* WRuCo2 [No. 119]: revTPSS D(E) averaged from about 0.2 eV below to about 0.2 eV above EF 0.959 states/eV per atom, mean carrier speed at the Fermi energy 3.203 10⁵ m/s, spin polarisation near the Fermi level -17.56 %, max. atomic spin moment ms 1.202 μ_B
* Cu5Ga [No. 65], ε_biax = +2% in the (001) plane: HSE06 D(E) averaged from about 0.2 eV below to about 0.2 eV above EF 0.226 states/eV per atom, average in-plane normal stress (+ tensile, − compressive) 0.433 GPa
* TaN2F4 [No. 2]: LDA D(E) averaged from about 0.2 eV below to about 0.2 eV above EF 0.662 states/eV per atom
* LaCu3Al2 [No. 191]: GAM (remark: doubtful) D(E) averaged from about 0.2 eV below to about 0.2 eV above EF 0.480 states/eV per atom
* V2AlC [No. 166]: WC D(E) averaged from about 0.2 eV below to about 0.2 eV above EF 0.827 states/eV per atom, mean carrier speed at the Fermi energy 2.476 10⁵ m/s
* Co2B [I4/mcm], at 8 GPa: GGA-PBEsol D(E) averaged from about 0.2 eV below to about 0.2 eV above EF 1.039 states/eV per atom, spin polarisation near the Fermi level -47.96 %, max. atomic spin moment ms 0.882 μ_B [measured: Co2B (tetragonal CuAl2-type, I4/mcm) at ambient pressure: ordered moment 0.8 μB (for Co)]
* A15 Nb3Ir, ε_biax = -0.5% in the (001) plane: GGA-PBEsol D(E) averaged from about 0.2 eV below to about 0.2 eV above EF 0.693 states/eV per atom, E(ε) − E(0) 1.402 meV per atom, average in-plane normal stress (+ tensile, − compressive) -2.602 GPa
* Ta2Nb2CN [No. 156]: AM05 D(E) averaged from about 0.2 eV below to about 0.2 eV above EF 0.376 states/eV per atom
* CoRu7 [No. 225]: TM D(E) averaged from about 0.2 eV below to about 0.2 eV above EF 0.996 states/eV per atom
* Ti2RhCuAl2 [No. 187]: LDA D(E) averaged from about 0.2 eV below to about 0.2 eV above EF 0.824 states/eV per atom
* Pt3In2S2 [R-3m], on the lattice of Rh3In2S2: LDA D(E) averaged from about 0.2 eV below to about 0.2 eV above EF 0.449 states/eV per atom
* Sn2Te [P63/mmc]: rev-vdW-DF2 D(E) averaged from about 0.2 eV below to about 0.2 eV above EF 0.492 states/eV per atom